DFT results

YIn2GaN4 (P3m1) / LAK / hole mass (harmonic mean over directions) 0.624 m_e
tetragonal Mg₂ScSn (P4/mmm) / LDA / formation energy -0.44 eV per atom
SrLa2TiO6 (C2/m) / PBEsol / volume 14.3 Å³ per atom
rhombohedral Cu₂PbGeCl₆ (R3̄) / GW (G₀W₀@HSE06) / calculated smallest direct gap 3.373 eV
tetragonal AlZr₃Ti₂ (P4/mmm) / EAM (force field) / lowest optical phonon at the zone centre (negative if imaginary) 67.70 cm⁻¹
orthorhombic iridium (Ir) (Cmcm) / r2SCAN / volume 14.3 Å³ per atom; vs experimental value: Ir (Fm-3m): volume 14.15 Å³/atom (diffraction)
hexagonal Ag₅Pd (P6̄2m) / HSEsol / density of states within about 0.2 eV of the Fermi level 0.269 states/eV per atom
trigonal SrLaPt₂P₂ (P3̄m1) / r2SCAN / resistivity times mean free path, ρλ (along c) 927.8 10⁻¹⁶ Ω m²